Computed values

optB88-vdW gives α-Ta (+4.5% biaxial strain parallel to (110), zero out-of-plane strain) an electronic DOS in a window of about ±0.2 eV centered on the Fermi energy of 1.552 states/eV per atom, a mean carrier speed at the Fermi energy of 5.184 10⁵ m/s, a strain energy per atom of 88.92 meV per atom and an avg. in-plane stress (+ = tension) of 15.36 GPa.

GGA-PBE predicts that YPd2Si2 in I4/mmm has a computed band-gap energy of 0.00 eV. Measurements on it find a band gap of 0 eV (a metal, no gap).